Simulation summary

MnS [R-3m, #166], neutral sulfur vacancy, 28-atom cell, Mn-rich; DFT (PBE); formation energy E_f 1.91 eV
AlGaO3 [R-3, #148]; DFT (PBE); computed VBM–CBM gap 3.74 eV [experimental value: AlGaO3 (alloy, R-3c): band gap 6.45 eV (film, XPS energy-loss onset)]
Li2Bi2Se3S [Imm2], (100) surface, 14.0 Å film; DFT (PBE); ionization energy 4.79 eV
zinc-blende TaC(110) surface, 17.0 Å film; r²SCAN+rVV10 (remark: doubtful: it includes the strain energy of another functional's geometry); surface energy per unit area 2.63 J/m^2 [experimental value: TaC (phase not stated): mean surface energy 1.29 J/m² (1373 K)]
Mg3ZnI8 [P-3m1]; rev-vdW-DF2; mean atomic volume 33.6 Å³ per atom
VSc2N3 [P-3m1, #164]; DFT-LDA; a 3.029 Å; lattice parameter c 7.432 Å
stibioclaudetite (SbAsO3); PBE+D3 (remark: doubtful: it includes the strain energy of another functional's geometry); ΔEf -1.31 eV per atom
TaHfC2(11-20) surface [R-3m, #166], 7.9 Å film; DFT-LDA; work function 3.99 eV
reidite (ZrSiO4) [I41/a, #88], (001) surface plane, 10.6 Å film; DFT (PBE); surface energy per unit area 0.84 J/m^2
cristobalite-like GeSe2(110) surface [I-42d, #122], 10.2 Å film; optB86b-vdW; computed VBM–CBM gap 1.39 eV [experimental value: bulk GeSe2 (amorphous): optical gap 2.2 eV (optical absorption)]
PdNiGe2 [Pmn21], (100) surface, 5.3 Å film; DFT (PBE); density of states N(E) averaged over approximately EF ± 0.2 eV 0.436 states/eV per atom
Y3LaGe2I4 [Pm, #6]; PET-OMAD-S+D3(BJ) (machine-learned potential); shear modulus (VRH average) 15.37 GPa; Young's modulus E in the Hill approximation 39.72 GPa; highest Γ-point phonon frequency of the simulation cell 209.5 cm-1; energy relative to the composition-weighted average of La2GeI2 and Y2GeI2 in their R-3m forms 8.669 meV/atom; Poisson's ratio (Hill) 0.292